Calculated properties

GFN1-xTB (tight binding) run on WMoS4 in R3m, uniaxial ε_[11-20] = +3%, ε⊥ = 0 (remark: doubtful: it relaxed to a cell whose proportions differ from the given one's by over 8%) finished: electron effective mass = 0.81 electron masses
PBEsol run on Cd2MgS3 in P3m1, (0001) biaxial strain, ε∥ = +3.6%, ε⊥ = 0 finished: electron effective mass = 0.15 electron masses
PBEsol run on SrAl2HfO6 in P4/mmm finished: electron effective mass = 0.55 electron masses
r2SCAN run on TiSiO4 in Pnc2, (001) plane strained biaxially by -2% finished: electron effective mass = 2.12 electron masses
GLLB-SC run on GaAl5P6 in Cm, (100) plane strained biaxially by +3% finished: electron effective mass = 0.38 electron masses
GFN1-xTB (tight binding) run on SiGe in R3m, (11-20) plane strained biaxially by -0.5% (remark: doubtful: the gap is so narrow that the bands may be inverted) finished: electron effective mass = 0.30 electron masses
LDA run on NaLiNb2O6 in R3, +3% uniaxial strain along [0001] (remark: doubtful: the result may have an error that comes from the set-up or the analysis) finished: electron effective mass = 1.55 electron masses
PBE run on Zn2InAl3O8 in Cm finished: electron effective mass = 0.28 electron masses
PBEsol run on Hf2N2O in I4/mmm (remark: doubtful) finished: electron effective mass = 0.31 electron masses
LDA run on Ge2Ga2O5 in P-3m1, at p = 1 GPa finished: electron effective mass = 0.96 electron masses
RPBE run on Ca2ZrSnO6 in Amm2 finished: electron effective mass = 0.52 electron masses
PBE run on GeHf2O6 in C222, (100) plane strained biaxially by +1% finished: electron effective mass = 0.66 electron masses
PBE run on InAl3O6 in R3, (0001) plane strained biaxially by +1.6% finished: electron effective mass = 0.34 electron masses
TPSS run on hexagonal La2O3 in P-3m1, +1.6% biaxial strain in the (0001) plane, other dimensions held (remark: doubtful) finished: electron effective mass = 1.34 electron masses
PBE run on Zn2HfSnN4 in Pc, at p = 16 GPa finished: electron effective mass = 0.23 electron masses
SCAN run on Cd3ZnSe4 in P3m1 finished: electron effective mass = 0.10 electron masses
PBE run on SnSi4C5 in P3m1, +3.38% shear strain between [1-100] and [11-20] finished: electron effective mass = 0.34 electron masses
WC run on Sn2S3Se, free-standing 2D crystal (remark: doubtful) finished: electron effective mass = 0.35 electron masses
GFN1-xTB (tight binding) run on WMo3S8 in Pmm2, (010) plane strained biaxially by +2% (remark: doubtful: it relaxed to a cell whose proportions differ from the given one's by over 8%) finished: electron effective mass = 0.79 electron masses
r2SCAN run on SrNb2O6 in P4/mmm, +1.5% biaxial strain in the (001) plane (remark: doubtful) finished: electron effective mass = 0.44 electron masses
WC run on Ga6AlP4As3 in R3m finished: electron effective mass = 0.09 electron masses
revPBE+D3 run on beta-BiI, (001) plane strained biaxially by +3% finished: electron effective mass = 0.20 electron masses; vs experiment: BiI (C2/m): electron mass = 0.15 m_e (2.6e+18 carriers per cm³, in the basal plane, Shubnikov-de Haas cyclotron mass)
LAK run on Y2GaInN4 in R3m, on the lattice of Y2ScInN4 finished: electron effective mass = 0.38 electron masses
r2SCAN run on Ga4Al4P3As5 in Pm, uniaxially strained by -0.8% along [010] (remark: doubtful) finished: electron effective mass = 0.19 electron masses